Simulation summary

When CdCrSSe (space group R3m) is calculated with PW91, the magnetization M is 0.00 μB/atom.

We ran LAK on Sr2TiMnO6 (space group P4/mmm) (+2% uniaxial strain along [100], other dimensions held) (remark: not the ground state) and found that its magnetization M is 0.30 μB/atom.

We ran hybrid DFT (HSE06) on a 2D sheet of RuIrCl₆ (-1% uniaxial strain along the shortest lattice vector) and found that its magnetization M is 0.12 μB/atom.

When FeCoPtNi (space group Pmmm) is calculated with DFT (r2SCAN), the magnetization M is 1.49 μB/atom. Experiment gives FeCoPtNi (alloy, Fm-3m) a saturation moment per atom of 1.452 μB (50 K, isothermal magnetization).

When Eu3Pd20Si6 (space group Fm-3m) is calculated with PBE+U, the magnetization M is 0.72 μB/atom.

When MnFeNaO₄ (space group Imma, No. 74) is calculated with DFT-PBE, the magnetization M is 0.26 μB/atom.

We ran PBE+D3(BJ) on Pt₃VSe₈ (space group P-3m1, No. 164) (+2% strain along [1-100], no Poisson relaxation) and found that its magnetization M is 0.14 μB/atom.

We ran DFT-PBEsol on Ni₄PtFeMn₂ (space group Pmm2, No. 25) (+3% biaxial strain parallel to (010)) and found that its magnetization M is 1.29 μB/atom.